{"formula": "Zr2Ti2NbN5", "sg": "R3m, No. 160", "xc": "r2SCAN", "a-axis lattice constant [Å]": 3.118, "lattice parameter c [Å]": 38.34}
{"formula": "Y6RuIn2", "sg": "P-62m", "case": "neutral In-on-Ru antisite, 54-atom cell", "xc": "HSE06", "density of states within about 0.4 eV of the Fermi energy [states/eV per atom]": 0.945}
{"formula": "Fe2TiO5", "sg": "C2/c", "xc": "HSE06", "calculated maximum gap around the Fermi energy [eV]": 3.463, "calculated highest occupied to lowest unoccupied eigenvalue gap [eV]": 3.463, "maximum spin magnetic moment on a single atom [Bohr magnetons]": 4.037, "lab value": "Fe2TiO5 (alloy, Cmcm): band gap 1.81 eV (diffuse reflectance)"}
{"formula": "NbCo2Cu", "sg": "Fm-3m, No. 225", "case": "(110) surface plane, 4.1 Å slab", "xc": "vdW-DF2", "remark": "doubtful: it includes the strain energy of another functional's geometry", "γ_surf [J m-2]": 1.91}
{"formula": "Mg2Rh3In", "sg": "Cmmm, No. 65", "case": "(010) surface plane, 13.2 Å slab", "xc": "r2SCAN", "electron work function [eV]": 4.34}
{"formula": "Mn2CoB2", "sg": "Cmmm, No. 65", "case": "Ni dopant on a Mn site, 25% Ni doping", "xc": "PBEsol+DMFT", "maximum long-time d-shell magnetic moment in the paramagnetic phase [Bohr magnetons]": 1.499, "largest instantaneous d-shell moment m_inst [Bohr magnetons]": 2.335}
{"formula": "Pt2Cu3", "sg": "C2/m", "case": "neutral Cu vacancy (site 1 of 2), 30-atom cell", "xc": "r2SCAN", "average outward displacement of the defect's nearest neighbors [Å]": -0.024, "largest atomic shift in the host crystal [Å]": 0.047}
{"formula": "U2SbN2", "sg": "I4/mmm, No. 139", "case": "(100) surface plane, 7.6 Å slab", "xc": "PBEsol", "magnetization M [Bohr magnetons per atom]": 0.40}
{"formula": "ordered Ba0.5Ca0.5Te2", "sg": "P4/nbm, No. 125", "xc": "LDA", "remark": "doubtful: it includes the strain energy of another functional's geometry", "enthalpy of formation [eV per atom]": -1.17}
{"formula": "tantalum tetratelluride", "sg": "P4/mcc, No. 124", "xc": "PET-OMAD-S (machine-learned potential)", "enthalpy of formation [eV per atom]": -0.26}
{"formula": "D019 WIr3", "sg": "P6_3/mmc, No. 194", "case": "Pb dopant on a W site, 1 out of 6", "xc": "TASK", "density of states within about 0.4 eV of the Fermi energy [states/eV per atom]": 0.457}
{"formula": "Ta3V4Sn", "sg": "P4/mmm, No. 123", "case": "neutral Sn vacancy, 32-atom supercell", "xc": "r²SCAN+SOC", "density of states within about 0.4 eV of the Fermi energy [states/eV per atom]": 1.166}